DFT results

ε-iron monosilicide by DFT (PBE) -> lowest zone-center optical phonon frequency (negative if imaginary) 207.8 cm⁻¹
IrAgCu₄ (space group Pm) by SevenNet-l3i5 (machine-learned potential) -> ΔEf 0.14 eV per atom
ordered GeS₀.₅Se₀.₅ (space group R3̄m) by DFT-LDA (remark: doubtful: it includes the strain energy of another functional's geometry) -> ΔEf -0.30 eV per atom
InAl3PAs3 (space group Pm), -2.4% uniaxial strain along [001] by PBE0 -> calculated band gap 2.57 eV
Ba₃Ti₂SnO₉ (space group Cmmm) by rigid-ion Morse (force field) -> atomic volume 13.2 Å³/atom
Na3LiZn2S4 (space group Imm2), at 20 GPa by DFT-LDA (remark: doubtful) -> hole effective mass (harmonic mean over directions) 0.609 mₑ
spinel magnesium thioaluminate by SevenNet-0+D3(BJ) (machine-learned potential) (remark: without LO-TO splitting) -> ω_max(Γ) 435 cm⁻¹
NiCoB (space group Fmmm) by revPBE -> near-Fermi-level density of states (DOS, window half-width ≈ 0.2 eV) 0.851 states/eV per atom, spin polarization near the Fermi level -26.94 %, highest spin moment of any atom 0.756 Bohr magnetons
Mn2B (space group I4/mcm), on the lattice of Ni2B by DFT (PBEsol) -> near-Fermi-level density of states (DOS, window half-width ≈ 0.2 eV) 0.942 states/eV per atom
Cd₄Mg₂S₃Se₃ (space group P3̄m1) by r2SCAN meta-GGA -> atomic volume 20.8 Å³/atom
Ni (space group Fm-3m), spins ferromagnetic by DFT (PBE) -> atomic volume 10.9 Å³/atom [measured: Ni (Fm-3m): volume = 10.94 Å³/atom (293 K, diffraction)]
LuNbSe6 (space group Pm), at 1 GPa by PBE+D3(BJ) -> a-axis lattice constant 5.261 Å, length of lattice vector b 3.550 Å, unit-cell edge length c 9.373 Å, D_calc 7.073 g/cm^3, average distance from each atom to its closest neighbor 2.595 Å, shortest center-to-vertex distance in the Se coordination polyhedron 2.417 Å
MoSSe, free-standing 2D crystal, uniaxial strain of +1% in the sheet plane, transverse to the shortest primitive vector by DFT (PBEsol) -> strain energy per atom 1.001 meV per atom, uniaxial stress (tension positive) 1.196 N/m
WSSe (space group R3m), under biaxial strain of +0.75% in the (0001) plane by PBE0@PBE -> calculated band gap 1.89 eV [measured: WSSe (R3m): optical gap = 1.84 eV (film, 1 layer, photoluminescence band centre)]
M-type lutetium tantalate (space group C2/c) by DFT (PBEsol) -> shortest interatomic distance involving Ta 1.871 Å
Pt₂CoRuSi₄ (space group Pm) by DFT (PBE) -> atomic volume 14.0 Å³/atom
Pb₃ZrHf₂O₉ (space group P4mm) by DFT (PBEsol) (remark: doubtful: the result may have an error that comes from the set-up or the analysis) -> mean radius of the first coordination shell around the hafnium site 2.041 Å
high quartz (silica), under biaxial strain of +1% in the (0001) plane by Tersoff (force field) -> strain energy per atom 0.934 meV per atom, average in-plane stress (σxx + σyy)/2 (tensile > 0) 1.047 GPa
brucite (H₂MgO₂) by rVV10 -> D_calc 2.388 g/cm^3, average distance from each atom to its closest neighbor 1.200 Å, a-axis lattice constant 3.170 Å, unit-cell edge length c 4.659 Å, ⟨d⟩ from the Mg site to its 6 NNs 2.107 Å [measured: density = 2.39 g/cm³ (brucite), a = 3.147, c = 4.769 Å (brucite, 299 K, X-ray diffraction)]
molybdenum disulphide (space group R3m), constrained to the MoSe₂ lattice by optB88-vdW -> CBM effective mass 0.63 mₑ [measured: MoS2 (P63/mmc): electron mass = 0.85 m_e (approximate, electron-doped surface layer, density of order 1e13 cm-2, ARPES)]
Li3In (space group Pm-3m) by DFT (PBE) -> bulk modulus B0 23 GPa
Li₃SrInTe₄ (space group P4̄3m) by DFT (PBE) (remark: doubtful) -> total (electronic + ionic) dielectric constant 10.3
Hf₂ZrMoN₄ (space group P2/m) by r2SCAN+rVV10 -> calculated band gap 0.00 eV
TaIr₂Ag (space group Fm3̄m) by SCAN -> ⟨vF⟩ 4.258 10⁵ m/s
TiNiGe₂Si₂ (space group C2) by PET-OMat-S (machine-learned potential) (remark: without LO-TO splitting) -> ω_max(Γ) 381 cm⁻¹
PtSSe, free-standing 2D crystal, biaxial strain ε∥ = +4.8% by DFT (PBEsol) -> calculated Eg^dir 1.260 eV
PtNiGeSi (space group Pmn2₁) by SevenNet-l3i5 (machine-learned potential) (remark: without LO-TO splitting) -> ω_max(Γ) 321 cm⁻¹
RhCuAl4 (space group Cmmm), at 15 GPa by DFT (PBE) -> near-Fermi-level density of states (DOS, window half-width ≈ 0.2 eV) 0.382 states/eV per atom
CaMg₂Bi₂ (space group P3̄m1) by DFT (PBEsol) -> a-axis lattice constant 4.734 Å, unit-cell edge length c 7.588 Å, D_calc 5.713 g/cm^3, average distance from each atom to its closest neighbor 2.987 Å [measured: a = 4.733, c = 7.678 Å (CaAl2Si2 type, trigonal, 300 K, neutron powder diffraction), density = 5.8 g/cm³ (Al2CaSi2 type, direct density measurement)]
Al4SnO8 (space group C2/m) by DFT (PBEsol) -> hole effective mass (harmonic mean over directions) 4.361 mₑ, shear modulus (VRH average) 87.30 GPa, modulus of elasticity (Hill average) 223.2 GPa, Hill-averaged Poisson ratio 0.278, longitudinal sound speed in the polycrystalline material 8.162 km s⁻¹
Ca3FeN3 (space group P63/m), +1% biaxial strain in the (0001) plane by DFT (PBEsol) -> atomic volume 15.6 Å³/atom
TiTaNbN3 (space group Imm2), +2.4% biaxial strain in the (010) plane by DFT-LDA -> atomic volume 10.4 Å³/atom